First-principles data

MnPtPdNi in Pmmm | optB86b-vdW | V/N 13.5 Å³/atom
PbSiAs2 in R3m | DFT (LDA) | V/N 28.0 Å³/atom
PtNi3Si4 in Pm | PET-OMat-S (machine-learned potential) | V/N 13.0 Å³/atom
Na2TaNbO6 in C2 | DFT (PBE) | V/N 13.9 Å³/atom
ScNbO4 in P-4m2, at 6 GPa | rSCAN | V/N 10.2 Å³/atom
Ti4CN3 in Pmmm, under 9 GPa pressure | DFT (r2SCAN) | V/N 9.4 Å³/atom
Al4As3P in P-43m | DFT (LDA) | V/N 21.8 Å³/atom
Zr2CSi in R-3m, under 2 GPa pressure | DFT (PBE) (remark: doubtful) | V/N 15.9 Å³/atom
TiWAl4 in Amm2 | DFT (r2SCAN) | V/N 15.3 Å³/atom
rutile MoO2 | DFT (r2SCAN) | V/N 11.5 Å³/atom [expt.: volume = 11.02 Å³/atom (diffraction)]
Co4NbZrSi4 in C2/m | DFT (PBE) | V/N 13.3 Å³/atom
Ti3Hg in Pm-3m | DFT (PBEsol) | V/N 17.0 Å³/atom [expt.: volume = 18.07 Å³/atom (diffraction)]
Sn2SeTe in R-3m | MACE-MPA-0 (machine-learned potential) | V/N 30.1 Å³/atom
wurtzite ZnS in P6_3mc | PBE+D3(BJ) | V/N 19.5 Å³/atom [expt.: volume = 19.81 Å³/atom (diffraction)]
double perovskite Ba2NiMoO6, under 4.5 GPa pressure | PET-OMat-S (machine-learned potential) | V/N 13.1 Å³/atom [expt.: Ba2NiMoO6 (Fm-3m) at ambient pressure: volume = 13.03 Å³/atom (diffraction)]
PtIr7Ge7Si in Cm | DFT (PBEsol) | V/N 15.3 Å³/atom
pyrophanite (MnTiO3), under biaxial strain of -4.5% in the (0001) plane | DFT (r2SCAN) | V/N 10.2 Å³/atom [expt.: unstrained MnTiO3 (R-3): volume = 10.89 Å³/atom (diffraction)]
orthorhombic SiS2 in Ibam | PBE+D3(BJ) | V/N 23.7 Å³/atom [expt.: volume = 24.65 Å³/atom (diffraction)]
Sn2CS in P6_3/mmc | DFT (PBEsol) | V/N 17.6 Å³/atom
SnSi4Ge5 in I-4, [001] axis strained uniaxially by +1% | DFT (PBEsol) | V/N 22.7 Å³/atom
NaScF4 in R-3m | SevenNet-0 (machine-learned potential) | V/N 12.7 Å³/atom [expt.: NaScF4 (P31): volume = 12.50 Å³/atom (293 K, diffraction)]
AgFeZr2F11 in C2/m | PBE+U | V/N 15.6 Å³/atom
BeCdNBr in P3m1, under 5 GPa pressure | PW91 | V/N 17.6 Å³/atom
beta-ZrNCl, under biaxial strain of -4.5% in the (0001) plane | DFT (LDA) | V/N 15.7 Å³/atom [expt.: unstrained ZrNCl (R-3m): volume = 17.29 Å³/atom (diffraction)]